Simulation summary

When monoclinic SnMgO2 (P21/m) is calculated with HSE06@PBE, the calculated smallest direct gap is 3.204 eV.

We ran LDA on Ge substituting for Bi (site 1 of 2) in rhombohedral ScBi2GaO6 (R3) (on 1 of 8 sublattice sites) and found that its net spin moment of the cell is 1 μB and its largest spin moment on one atom is 0.484 μB.

We ran PBEsol on orthorhombic La2HfTiO7 (Imma) and found that its hole mass (harmonic mean over directions) is 0.667 m_e and its energy of mixing from La2Hf2O7 and La2Ti2O7 in the Fd-3m structure is 3.249 meV/atom.

We ran LDA on orthorhombic Cd4Se2STe (Pmm2) and found that its volume is 27.4 Å³ per atom.

When rhombohedral lithium bismuthate (R-3c) is calculated with PBEsol, the energy of formation is -1.21 eV per atom.

When a cubic Li2AuGa(1 1 0) slab (F-43m) (6.5 Å slab) is calculated with r2SCAN, the surface energy is 0.93 J/m².

When a 2D form of 1T-stannic selenide (2L) is calculated with r2SCAN, the ionization potential is 6.26 eV.

We ran SevenNet-0 (machine-learned potential) on a gallium monophosphide(1 1 0) slab (7.8 Å slab) and found that its surface energy is 0.69 J/m². When it is measured, the surface energy is 1.9 J/m² (zinc-blende, (110) face).

When N substituting for O (site 2 of 3) in beta-lithium orthophosphate (Pmn21) (on 1 of 16 sublattice sites) is calculated with PBEsol, the substitution energy is 5.43 eV.

When a neutral Hf vacancy in TiHfCN (R3m) (28-atom cell, from the pure elements) is calculated with PET-OMAD-S (machine-learned potential), the defect formation energy is 5.84 eV.

When the (0001) surface of C40 CrSi2 (P6222) (10.6 Å film) is calculated with PBE (remark: doubtful), the surface energy is 1.90 J/m².

When I substituting for S (next to 3 Zr) in hexagonal ZrMoS4 (P-6m2) (-1.6% (0001) epitaxial strain, dopant fraction 1/16) is calculated with LDA (remark: doubtful: it includes the strain energy of another functional's geometry), the substitution energy is 0.21 eV.

When an orthorhombic Na2LiN3O6(0 1 0) slab (Imm2) (15.4 Å slab) is calculated with HSE06@PBE, the calculated band gap is 4.12 eV.

When Bi substituting for Te in rock-salt PbTe (Fm-3m) (1 in 16) is calculated with RPBE, the calculated widest gap near the Fermi level is 0.683 eV and the calculated gap between filled and empty levels is 0.000 eV. In the lab, undoped PbTe (rock salt, Fm-3m) shows a band gap of 0.19 eV (4 K, earlier experiment).

We ran HSE06@PBE on In substituting for Ga (site 3 of 4) in trigonal Ga4PAs3 (P3m1) (on 1 of 16 sublattice sites) and found that its calculated widest gap near the Fermi level is 1.013 eV and its calculated gap between filled and empty levels is 1.013 eV. In experiments on Ga4PAs3 (alloy, F-43m), the band gap is 1.72 eV (film, photoluminescence).

We ran PBE on a monoclinic In3Sn2(1 1 0) slab (C2/m) (9.2 Å slab) and found that its work function is 3.92 eV.

We ran PBEsol on a nickel(0 0 1) slab (5.2 Å slab) and found that its mean distance to the nearest neighbour is 2.414 Å, its distance between the film's outermost nuclei is 3.364 Å and its shortest distance between two atoms is 2.414 Å.

We ran PBE+rVV10L on a (111) thin film of cobalt metal (thickness ≈ 8 Å, Rh substituted for the outermost Co) and found that its calculated band gap is 0.00 eV.

We ran PET-MAD-S 1.6 (machine-learned potential) on the neutral Ge self-interstitial in monoclinic Si5C4Ge (Cm) (30-atom cell, chemical potentials of the pure elements) and found that its defect formation energy is 6.98 eV.

When monoclinic ScBS2O (Cc) is calculated with PBE, the energy of formation is -1.71 eV per atom.

We ran PBE+D3(BJ) on a 2D form of rhombohedral indium(II) telluride (R3m) (3L) (remark: doubtful) and found that its electron affinity is 4.10 eV.

When the (11-20) surface of SnGeSTe (R3m) (4.1 Å film) is calculated with PET-OMAD-S (machine-learned potential), the surface energy is 0.24 J/m².

We ran PBEsol on Sb substituting for Ge in hexagonal Ge3Si3N8 (P-6) (on 1 of 6 sublattice sites) (remark: doubtful) and found that its net spin moment of the cell is 0.329 μB and its largest spin moment on one atom is 0.055 μB.

We ran r2SCAN on a monoclinic HfZrSe4(0 1 0) slab (P21/m) (7.9 Å slab) and found that its mean distance to the nearest neighbour is 2.552 Å, its distance between the film's outermost nuclei is 7.071 Å and its shortest distance between two atoms is 2.479 Å.

We ran HSE06 on a (100) thin film of zirconium titanate (roughly 10 angstroms thick) and found that its calculated smallest direct gap is 4.231 eV.

When a rhombohedral Pb4S2SeTe(11-20) slab (R3m) (4.4 Å slab) is calculated with BLYP (remark: doubtful: it includes the strain energy of another functional's geometry), the surface energy is 0.11 J/m².

We ran PBE+D3(BJ) on HfTiSn2S8 (P3m1) and found that its lattice constant a is 3.583 Å and its lattice constant c is 22.90 Å.

When the (11-20) surface of TlBiSe2 (R-3m) (8.6 Å film) is calculated with PBE, the electron affinity is 3.52 eV.

When a tetragonal thorium oxide sulfide(1 0 0) slab (P4/nmm) (5.9 Å slab) is calculated with r2SCAN, the surface energy is 1.23 J/m².

We ran LDA on BiSbSe2Te (R3m) and found that its calculated smallest direct gap is 0.397 eV. Experimentally, BiSbSe2Te (alloy, R-3m) has a band gap of 0.26 eV (5 K, onset of infrared transmittance).

We ran PBE on a neutral Co interstitial in CoNi3Si8 (Pmmm) (24-atom cell) and found that its density of states within about 0.4 eV of the Fermi level is 0.196 states/eV per atom.

When orthorhombic Cs2PbCdBr3Cl3 (Cmmm) is calculated with PBE, the hole mass (harmonic mean over directions) is 0.349 m_e.